DFT results

[PBEsol+D3(BJ)] Cd5MgS4Te2 in Cm, neutral sulfur vacancy (V_S) (site 2 of 4), supercell of 36 atoms: calculated widest gap near the Fermi level = 1.290 eV, calculated gap between filled and empty levels = 1.290 eV
[r2SCAN] AsCsZn in P-6m2, neutral zinc vacancy (V_Zn), supercell of 36 atoms (remark: doubtful: the moment doesn't fit the electron count, so bands are partly filled on this k-mesh): calculated widest gap near the Fermi level = 0.636 eV, calculated gap between filled and empty levels = 0.000 eV
[RS-DDH] AgAlSSe in I212121: calculated widest gap near the Fermi level = 2.856 eV, calculated gap between filled and empty levels = 2.856 eV
[r²SCAN+SOC] Y2Sc3InN6 in Pmmm, Mg substituting for In, 1 in 4: calculated widest gap near the Fermi level = 0.845 eV, calculated gap between filled and empty levels = 0.000 eV
[B3LYP] K3NaSn2Zn2 in Pm, neutral potassium vacancy (V_K) (site 2 of 3), supercell of 32 atoms (remark: doubtful: the k-mesh, or the interpolation on it, may be too coarse): calculated widest gap near the Fermi level = 0.499 eV, calculated gap between filled and empty levels = 0.499 eV, net spin moment of the cell = 1 μB
[GW (G0W0 from r²SCAN)] breyite (CaSiO3) in P-1: calculated widest gap near the Fermi level = 7.370 eV, calculated gap between filled and empty levels = 7.370 eV
[OFR2] Ca4SnTe5 in I4/mmm, Sr substituting for Ca (site 1 of 2), 25% Sr: calculated widest gap near the Fermi level = 0.871 eV, calculated gap between filled and empty levels = 0.871 eV
[r2SCAN] Pb7S2Se5 in C2/m: calculated widest gap near the Fermi level = 0.641 eV, calculated gap between filled and empty levels = 0.641 eV
[HSE06] Sr3V2O8 (strontium orthovanadate) in R-3m: calculated widest gap near the Fermi level = 5.288 eV, calculated gap between filled and empty levels = 5.288 eV [measured: band gap 3.45 eV (powder, 295 K, UV-visible diffuse reflectance)]
[HISS] Mg2Cd3Zn3S8 in Pm: calculated widest gap near the Fermi level = 3.341 eV, calculated gap between filled and empty levels = 3.341 eV
[HSE06] akimotoite (magnesium metasilicate), iron dopant on a magnesium site (Fe_Mg), 1-in-8 replacement (remark: doubtful): calculated widest gap near the Fermi level = 3.997 eV [measured: undoped MgSiO3 (enstatite, Pbca): band gap 8.8 eV (300 K, normal-incidence specular reflectance)]
[HSE06] RbSbS2 in P-1, Cl substituting for S (site 1 of 4), 1 in 16: calculated widest gap near the Fermi level = 1.321 eV, calculated gap between filled and empty levels = 1.321 eV, net spin moment of the cell = 1 μB, largest spin moment on one atom = 0.265 μB
[LC-ωPBE] AlN3Ti4 MAX phase (remark: doubtful): calculated widest gap near the Fermi level = 2.127 eV, calculated gap between filled and empty levels = 2.127 eV [measured: band gap 0 eV (a metal, no gap)]
[HSE06] La2CoCrO6 in R-3, neutral La vacancy, 40-atom cell: calculated widest gap near the Fermi level = 1.004 eV, calculated gap between filled and empty levels = 1.004 eV, net spin moment of the cell = 9 μB, largest spin moment on one atom = 2.445 μB
[rVV10] Hg2S3Zn in C2, gallium dopant on a mercury site (Ga_Hg), with 25% gallium: calculated widest gap near the Fermi level = 0.265 eV, calculated gap between filled and empty levels = 0.000 eV
[mBEEF] In7Te10 in R32: calculated widest gap near the Fermi level = 1.415 eV, calculated gap between filled and empty levels = 1.415 eV
[evGW@r²SCAN] ordered Mg0.5Cd0.5Te in Pmc21: calculated widest gap near the Fermi level = 2.698 eV, calculated gap between filled and empty levels = 2.698 eV
[HSE06] LiCN4H2O, sheet: calculated widest gap near the Fermi level = 5.668 eV, calculated gap between filled and empty levels = 5.668 eV
[HSE06] AgCd2GaS4 in Pmn21, aluminum dopant on a gallium site (Al_Ga), 1-in-4 replacement: calculated widest gap near the Fermi level = 2.314 eV, calculated gap between filled and empty levels = 2.314 eV [measured: undoped AgCd2GaS4 (Pmn21): band gap 2.15 eV (300 K)]
[HSE06] Cs2Mn3Te4 in Ibam (remark: not the ground state): calculated widest gap near the Fermi level = 2.007 eV, calculated gap between filled and empty levels = 2.007 eV, largest spin moment on one atom = 4.663 μB
[HSE06@PBE] Ta2O5 (ditantalum pentoxide) in Cmmm, niobium dopant on a tantalum site (Nb_Ta), 1-in-8 replacement: calculated widest gap near the Fermi level = 3.893 eV, calculated gap between filled and empty levels = 3.893 eV [measured: undoped Ta2O5 (Amm2): band gap 4.0 eV (powder, diffuse reflectance)]
[PBE0-1/3] wurtzite InAs in P63mc, Nb substituting for In, 1 in 18 (remark: doubtful): calculated widest gap near the Fermi level = 1.587 eV, net spin moment of the cell = 2 μB [measured: InAs (wurtzite, P63mc): band gap 0.44 eV (nanostructure, 300 K, polarized photocurrent spectroscopy)]
[HSE06] CrCu2GaO4 in C2/m: calculated widest gap near the Fermi level = 2.856 eV, calculated gap between filled and empty levels = 2.856 eV, largest spin moment on one atom = 2.612 μB [measured: CuGa0.5Cr0.5O2 (alloy, rhombohedral delafossite, R-3m): optical gap 3.2 eV (film, 10 K, UV-Vis transmittance)]
[HSE06] andalusite (Al2O5Si), chromium dopant on an aluminum site (Cr_Al) (6-fold site), 1-in-8 replacement: calculated widest gap near the Fermi level = 5.072 eV, calculated gap between filled and empty levels = 5.072 eV, net spin moment of the cell = 3 μB, largest spin moment on one atom = 2.539 μB [measured: undoped Al2O5Si (andalusite, Pnnm): band gap 9.2 eV (300 K, normal-incidence specular reflectance)]